Computed values

DFT (PBEsol) gives NiAs-type MgSe in P63/mmc (+1% biaxial strain in the (0001) plane) a cell volume per atom of 20.6 Å³/atom.
HSE06 hybrid DFT gives LiNbIrTl in F-43m a theoretical band-gap energy of 1.35 eV.
Experiment gives Ti2Sn (P63/mmc) a volume of 17.81 Å³/atom (diffraction). vdW-DF3-opt2 gives Ti2Sn in P63/mmc a cell volume per atom of 18.0 Å³/atom.
Experimentally, TiCo2Al (Fm-3m) has an ordered moment of 0.35 μB (for Co). HSE06 hybrid DFT predicts that Heusler TiCo2Al in Fm-3m (remark: doubtful) has an average DOS within approximately ±0.2 eV of the Fermi level of 0.207 states/eV per atom, a degree of spin polarisation around EF of 93.54 % and a max. atomic spin moment ms of 1.124 Bohr magnetons.
vdW-DF predicts that YFI2 in P6_3/mmc has a cell volume per atom of 30.0 Å³/atom.
HSE06 hybrid DFT gives Ti3N (titanium nitride) in P6_322 (remark: doubtful: the average over energy may be far from the value at the Fermi level itself, and can even change the other way) an average DOS within approximately ±0.2 eV of the Fermi level of 0.229 states/eV per atom.
PBEsol+D3 gives Mg3CdO4 (magnesium cadmium oxide) in Pmmm (ε_[100] = -0.75%, uniaxial) an E(ε) − E(0) of 0.492 meV per atom and an axial stress under uniaxial loading (tensile positive) of -2.060 GPa.
r2SCAN meta-GGA gives the Ca-La-Li compound CaLa2Li3 in P4/mmm a frequency of the lowest Γ-point optical mode (negative values denote imaginary frequencies) of 48.27 1/cm.
SevenNet-0 (machine-learned potential) gives IrAu3 in Pm-3m a cell volume per atom of 17.1 Å³/atom.
r2SCAN meta-GGA predicts that the V-Pd-Cu compound V3PdCu in I4mm has a cell volume per atom of 13.2 Å³/atom.
HSE06 hybrid DFT gives LuScB2O6 in R-3 (ε_[0001] = -0.5%, uniaxial) a theoretical band-gap energy of 6.60 eV.
r2SCAN meta-GGA gives Al3Si (aluminum silicide) in Pm-3m (in the Al3Ge lattice) an electron-phonon mass enhancement parameter λ of 1.148 and a mean free path le of conduction electrons at room temperature of 7.300 nm.
PBEsol+U gives Fr2MoAgI6 in Fm-3m a cell volume per atom of 38.0 Å³/atom.
DFT (PBEsol) predicts that MgPb4S5 (magnesium lead sulfide) in Immm (remark: doubtful) has an ε∞ (isotropic average) of 14.27 and a zero-frequency electronic refractive index (directional average) of 3.778.
PET-OMat-S+D3(BJ) (machine-learned potential) predicts that GeBiTe3 in R-3 has an arithmetic mean of the Voigt and Reuss shear moduli of 13.22 GPa, a Hill Young's modulus EH of 33.80 GPa, an elastic stiffness coefficient c11 of 53.40 GPa, an elastic stiffness coefficient c12 of 15.80 GPa, an elastic stiffness coefficient c13 of 17.50 GPa and an elastic stiffness coefficient c33 of 29.34 GPa.
r2SCAN meta-GGA gives Ba2Fe2Rh2As3P in C2 a cell volume per atom of 20.2 Å³/atom.
DFT-LDA gives Cs2KAl3Bi3H3 in R3 an effective mass of electrons of 0.07 m_e.
HSE06 hybrid DFT gives Cd3Hg2STe4 in R3m an E_form of -0.47 eV atom⁻¹.
optB88-vdW predicts that SnGe (tin germanide) in Cmcm (in the AlGe lattice) has an average DOS within approximately ±0.2 eV of the Fermi level of 0.450 states/eV per atom and a Fermi-surface average of vF of 11.36 10⁵ m/s.
r2SCAN0+SOC gives NaIF6 in R-3 a theoretical minimum direct band gap of 6.096 eV.
HSE06 hybrid DFT predicts that ZnHfN2 in I-42d has a theoretical minimum direct band gap of 3.689 eV.
mBEEF gives the Zn-Ni-In compound Zn2Ni3In in R-3m a theoretical band-gap energy of 0.00 eV.
DFT (PBEsol) predicts that MgZn3SeS2Te in Amm2 has a theoretical band-gap energy of 1.07 eV.
MS1 gives TaV2MoO6 in R3 (at 7.5 GPa) (remark: doubtful) a magnetization M of 0.30 μ_B/atom.